Calculated properties

Crystal; Space group; System; Theory; Remark; Theoretical smallest direct gap [eV]; measured
Mg6CdZnSe8; Cmmm; +1% biaxial strain in the (100) plane, other dimensions held; LDA; doubtful: the gap is so narrow that the bands may be crossed or inverted; 0.135; -
indium gallium aluminum phosphide (In4GaAl2P7); R3m, rhombohedral; -; GGA-PBE; -; 0.735; -
barium strontium hafnium oxide (BaSr2Hf3O9); P4/mmm, tetragonal; -; GGA-PBEsol; -; 3.876; -
WMoS3Se; P3m1, trigonal; -; PBE0@PBE; -; 2.957; -
Ga2TeSe; -; sheet, +1% uniaxial strain along a shortest lattice vector; HSE06@PBE; -; 1.787; -
Cs2FCl; R-3m, rhombohedral; -; HSE06@PBE; -; 6.343; -
Cs2Sn2Br3I3; Pmmm, orthorhombic; -; WC; -; 0.318; Cs2Sn2Br3I3 (alloy, Pm-3m): band gap 1.56 eV (diffuse reflectance)
WMo3Se8; P-6m2; +1% uniaxial strain along [1-100]; GGA-PBE; -; 1.327; -